Simulation summary

cubic perovskite cesium lead fluoride, uniaxial strain ε = +0.5% along [111] by DFT-LDA → a 4.719 Å, density 6.276 g cm⁻³, avg. NN distance rNN 2.553 Å, min. F–1NN distance 2.359 Å, d_max from F to its first coordination shell 2.359 Å, average transverse strain -0.209 %; vs expt.: unstrained CsPbF3 (Pm-3m): density 6 g/cm³; unstrained CsPbF3 (perovskite, Pm-3m): a = 4.81 Å (high-temperature form)
rhombohedral cadmium silicon phosphide [R3m] by PET-MAD-S 1.6 (machine-learned potential) (remark: doubtful: it includes the strain energy of another functional's geometry) → E_f -0.06 eV atom⁻¹; vs expt.: CdSiP2 (I-42d): formation enthalpy -108.8 kJ/mol
trigonal H2CdO2 [P-3m1] by r2SCAN+D3(BJ)-ATM → low-frequency dielectric constant 7.5
BaVBi2 [I4/mmm] by GGA-PBE → density 7.718 g cm⁻³, avg. NN distance rNN 3.126 Å, a 4.507 Å, c 25.68 Å, average V-site bond length (4 nearest neighbors) 2.859 Å
trigonal GaAlP2 [P3m1], uniaxial strain ε = +0.8% along [0001] by GGA-PBE → a 3.877 Å, c 6.433 Å, density 3.146 g cm⁻³, avg. NN distance rNN 2.382 Å, min. P–1NN distance 2.378 Å, d_max from P to its first coordination shell 2.403 Å
tetragonal CsRbPb2Cl6 [P4/mmm] by GGA-PBEsol → a 5.607 Å, c 11.21 Å, density 3.983 g cm⁻³, avg. NN distance rNN 3.029 Å
cubic NbTaMo2 [Fm-3m] by GGA-PBEsol → calculated electronic band gap 0.00 eV
rock-salt rubidium chloride [Fm-3m] by GGA-PBE → calculated electronic band gap 4.96 eV; vs expt.: band gap 8.5 eV
Sr3HfZr2O9 [Cmmm] by r2SCAN meta-GGA → cell volume per atom 14.1 Å^3/atom
rutile titanium dioxide [P4_2/mnm], (100)-plane biaxial strain: -3% by r2SCAN meta-GGA (remark: without LO-TO splitting) → highest Γ-point phonon frequency 827 1/cm; vs expt.: unstrained TiO2 (rutile, P42/mnm): highest zone-centre phonon 826 cm⁻¹ (Raman-active B2g mode)
tetragonal RuFe2Ni [P4/mmm] by GGA-PBEsol → total magnetic moment per atom 1.28 μB per atom
hexagonal gallium nitride, (0001)-plane biaxial strain: -2% by GGA-PBE → orientationally averaged effective hole mass (harmonic average) 0.427 mₑ, total energy per atom referenced to zero strain 12.28 meV atom⁻¹, mean in-plane stress (negative in compression) -8.665 GPa; vs expt.: unstrained GaN (P63mc): hole mass 0.6 m_e (density-of-states)
hexagonal TaVN2 [P-6], at 1.5 gigapascals by PET-OMAD-S (machine-learned potential) → cell volume per atom 10.2 Å^3/atom
demicheleite-(Br) (bismuth sulfobromide) [Pnma] by PBE0@PBE → calculated electronic band gap 3.21 eV; vs expt.: optical gap 1.96 eV (optical absorption)
monoclinic Hf3Zr3CN5 [P2/m] by PET-MAD-S 1.6 (machine-learned potential) (remark: without LO-TO splitting) → highest Γ-point phonon frequency 593 1/cm
BiSbS3, ultrathin sheet by PET-OMAD-S (machine-learned potential) → E_f -0.31 eV atom⁻¹
R-phase bismuth ferrite, (0001)-plane biaxial strain: +1.5% by PBE+U → calculated direct gap Eg,dir 2.128 eV
hexagonal NaBeSb [P6_3/mmc] by GW (G₀W₀@PBE) → calculated electronic band gap 1.46 eV
tetragonal IrRh [P4/mmm] by r2SCAN meta-GGA → cell volume per atom 14.0 Å^3/atom
orthorhombic indium bismuthide [Pmmn], (001)-plane biaxial strain: -2% by GGA-PBEsol → d_max from In to its first coordination shell 3.451 Å, out-of-plane strain normal to (001) 2.379 %
hexagonal Mn3Ni3AsP2 [P-6], (0001)-plane biaxial strain: +2.4% by GGA-PBE → calculated electronic band gap 0.00 eV
cubic K4Br3Cl [Im-3m] by GGA-PBEsol → lowest optical-branch frequency at the BZ center (negative for an imaginary mode) 31.80 1/cm, mean high-frequency relative permittivity 2.898, direction-averaged n(0) 1.702, Δn (ne − no) 0.000
trigonal NbSiC2 [P3m1] by GGA-PBEsol → lowest optical-branch frequency at the BZ center (negative for an imaginary mode) 143.5 1/cm
cubic Ca4Cr6O13 [I-43m] by PBE+U → largest atomic spin magnetic moment 2.960 μB
tetragonal RuCoPd2Si8 [P4mm], (001)-plane biaxial strain: +1.5% by GGA-PBEsol → cell volume per atom 14.7 Å^3/atom
full-Heusler Co2FeAl, at the lattice parameters of Co2FeSi by GGA-PBE (remark: doubtful) → density of states N(E) averaged over approximately EF ± 0.2 eV 0.264 states/eV per atom, spin polarisation in the vicinity of the Fermi level 59.00 %
orthorhombic Sb4S3Se3 [Pmc2_1], uniaxial strain ε = +3.6% along [001] by HSE06@PBE (remark: doubtful: the step to a band edge, which was taken from another method's bands, may not hold here) → calculated electronic band gap 1.31 eV; vs expt.: Sb4S3Se3 (alloy, Pnma): band gap 1.33 eV (nanostructure, optical absorption)
trigonal W4S3Se5 [P3m1], ordered, space group P3m1, 10% unlike pairs by PBE+D3(BJ) → E_f -0.69 eV atom⁻¹
hexagonal NaGaSeTe [P-6m2] by PBE+D3(BJ) → E_f -0.16 eV atom⁻¹
CaC2-type barium peroxide by GGA-PBEsol (remark: without LO-TO splitting) → highest Γ-point phonon frequency 919 1/cm; vs expt.: highest zone-centre phonon 843 cm⁻¹ (powder, Raman)
orthorhombic ScB2N3 [Fmm2] by rev-vdW-DF2 → calculated electronic band gap 0.00 eV
orthorhombic ZrTiSi4 [Amm2], (001)-plane biaxial strain: -0.5% by GGA-PBEsol → density of states N(E) averaged over approximately EF ± 0.2 eV 0.233 states/eV per atom